DFT results

Q: What does HSE06 give for the (10-10) hexagonal lanthanum chloride surface (slab thickness = 13.2 Å)?
A: The computed Eg (direct) is 5.739 eV.
As measured, bulk LaCl3 (P63/m) has an optical gap of 6.53 eV (10 K, luminescence excitation spectrum).

Q: What does HSE06 give for the (11-20) InGaAlSb3 surface (P3m1, #156) (slab thickness = 8.9 Å)?
A: The IP is 5.08 eV.

Q: What does LDA give for a neutral Hg vacancy (site 2 of 4) in CdHg3Te4 (Pmm2) (32-atom cell, from the pure elements) (remark: doubtful: it includes the strain energy of another functional's geometry)?
A: The formation energy E_f is 1.68 eV.

Q: What does MS2 give for LaCu2 (P6/mmm, #191)?
A: The N(E) within ~0.2 eV of EF is 0.595 states/eV per atom and the Fermi-surface average of vF is 5.543 10⁵ m/s.

Task: estimate the r²SCAN+D3(BJ) result for the (10-10) surface of wurtzite AlAs (P63mc) (14.0 Å film).
Answer: IP 5.61 eV
As measured, AlAs (F-43m) has an ionisation energy of 6 eV.

Q: What does PET-OMat-S (machine-learned potential) give for a neutral vacancy on the boron sublattice in AlB2-type yttrium diboride ((0001) biaxial strain ε = -1%, 36-atom cell, Y-rich limit)?
A: The formation energy E_f is 1.50 eV.

Task: estimate the HSE06@PBE result for an isolated sheet of PbGeO2 (Pc, #7) (2-layer stack).
Answer: electron affinity χ 2.35 eV

Q: What does PBE give for the (100) NbMoSi4 surface (Cmmm, #65) (slab thickness = 4.6 Å)?
A: The average nearest-neighbor distance is 2.519 angstrom, the z_max − z_min of the slab's atomic positions is 2.653 angstrom and the smallest interatomic separation is 2.478 angstrom.